DFT results

Ba2Ir3AgSn4 [P-4m2], neutral Ba vacancy defect (Vac_Ba), 30 atoms/cell; GGA-PBEsol; DOS near EF (about ±0.4 eV): 0.671 states/eV per atom
ordered CrTeBr0.5I0.5 [Pmm2], isolated sheet, 1 monolayer; rVV10 (remark: doubtful); work function φ: 5.66 eV
wurtzite indium arsenide, In-site Ta (Ta_In), 12.5% Ta doping; AM05 (remark: doubtful: the moment doesn't fit the electron count, so bands are partly filled on this k-mesh); net spin magnetic moment per cell: 1.759 μ_B; largest on-site spin moment: 1.139 μ_B
CaY2Zn2 [P4/mbm], (100) slab, 12.3 Å thick film; r²SCAN; average nearest-neighbor distance ⟨dNN⟩: 2.923 Å; separation of the film's two opposite outermost atomic planes: 10.02 Å; shortest interatomic contact: 2.720 Å
Hf3Ti3Ge2Si [P-62m], (10-10) slab, 6.0 Å thick film; r²SCAN+SOC; work function φ: 3.89 eV
Ag3Al5 [P4/mmm]; PET-OMat-S (machine-learned potential); E_f: -0.02 eV per atom
Ba3Sr2In4 [P-3m1], (10-11) slab, 4.6 Å thick film; HSE; calculated E_gap: 0.00 eV
SrZnBiH [P3m1], (11-20) slab, 11.2 Å thick film; r²SCAN+D4; surface energy γ: 0.66 J m⁻²
VB3 [R-3m], neutral B vacancy defect (Va_B) (4-fold site), 32-atom supercell, V-rich conditions; r²SCAN; formation energy: 1.43 eV
chalcopyrite cadmium silicon arsenide, Cd-site Bi (Bi_Cd), 12.5% Bi doping; BLYP; calculated E_gap (HOMO-LUMO): 0.000 eV
BaIrRhO6 [P312]; GGA-PBEsol (remark: doubtful: the average over energy may be far from the value at the Fermi level itself, and can even change the other way); DOS near EF (about ±0.4 eV): 0.639 states/eV per atom
Y4Ag3Zn [P4/mmm], Zn-site Sn (Sn_Zn), substitution level 1/4; HSE; DOS near EF (about ±0.4 eV): 0.575 states/eV per atom
CaHfO3 (calcium hafnate) [R-3], (11-20) slab, 11.0 Å thick film; HISS; electron affinity: 1.61 eV
IrNi4Zn5 [P4/mmm]; PET-OMat-S (machine-learned potential); E_f: -0.23 eV per atom
Ga2BN2P [Imm2]; vdW-DF-cx; harmonic mean of the directional hole effective masses: 0.349 m_e
YPtNi [P-62m], (10-10) slab, 17.6 Å thick film; TM; calculated E_gap: 0.00 eV
ordered Hf0.75Ti0.25WAs2 [Cm]; r²SCAN; average distance from Ti to its 8 nearest neighbors: 2.751 Å; average distance from Hf to its 8 nearest neighbors: 2.787 Å
SnGe2 [Imma], (110) surface, 11.9 Å film, hydrogen-capped; GGA-PBEsol; electron affinity: 3.84 eV
zircon-type ScVO4 [I41/amd], Hf substituting for V, 1 in 8; HSE; calculated widest gap in the density of states around EF: 3.717 eV; calculated E_gap (HOMO-LUMO): 0.416 eV; net spin magnetic moment per cell: 1 μ_B; largest on-site spin moment: 0.202 μ_B; vs measured: undoped ScVO4 (I41/amd): optical gap = 3.49 eV (77 K, lowest band of the luminescence excitation spectrum)
ordered In0.5Ga0.5S0.75Se0.25 [R3m], neutral S-on-In antisite defect (S_In) (site 2 of 2), 32 atoms/cell; r²SCAN50; calculated E_gap (HOMO-LUMO): 3.383 eV; net spin magnetic moment per cell: 1 μ_B; largest on-site spin moment: 0.417 μ_B
LaScGa6 [P4/mmm], Sn substituting for Ga (next to 8 Ga and 4 La), 1 in 24; HSE; DOS near EF (about ±0.4 eV): 0.355 states/eV per atom
Au2ZnAl2 [Pmmn], (100) slab, 10.7 Å thick film; HSE; calculated E_gap: 0.00 eV
V4Rh [C2/m], (010) slab, 6.2 Å thick film; HSE; work function φ: 4.62 eV
ordered Hf0.5Ti1.5CN [P4mm], (110) slab, 8.7 Å thick film; HSE (remark: doubtful); work function φ: 3.19 eV